Computed values

[r2SCAN] FeCoSi (Pnma), (012) surface: E_surf = 1.90 J/m2
[r2SCAN0] RbBa3TaO6 (R-3c): calculated band gap = 6.08 eV
[r2SCAN] NaGa3Ge (P4/mmm, tetragonal), (001) facet: E_surf = 0.60 J/m2
[r2SCAN] SrSn (Cmcm, orthorhombic), neutral Sr vacancy defect (Vac_{Sr}), Sr-rich: energy of formation = 2.10 eV
[r2SCAN+rVV10] Li2NiZnAs2 (P-4m2, tetragonal): density = 5.11 g cm⁻³, crystal binding energy relative to isolated atoms = 3.10 eV/atom, total DOS at the Fermi energy = 0.383 per eV per atom
[optB88-vdW] 2H-NbSe2 (P63/mmc): mean atomic volume = 22.2 A^3/atom [observed: volume = 21.44 Å³/atom (diffraction)]
[the study of a defect (r2SCAN+rVV10, against HSE06's band edges, with one trapped carrier's self-interaction removed)] CdTe, Sb at the Te position (Sb_{Te}): formation energy of the defect with the Fermi level at mid-gap, under growth conditions that favour it = 0.65 eV
[a Pourbaix diagram (r2SCAN, with tabulated energies of ions and oxides)] Li2Mg2Te3 (Cmcm, orthorhombic), pH: 7: ΔG_pbx (pH 7, 0 V) = 1.01 eV/atom, atomic fraction lost to dissolution or gas evolution at pH 7 and 0 V (excluding O and H) = 57 %, volume of oxygen-bearing solid decomposition products relative to the original volume at 0 V and pH 7 = 0.0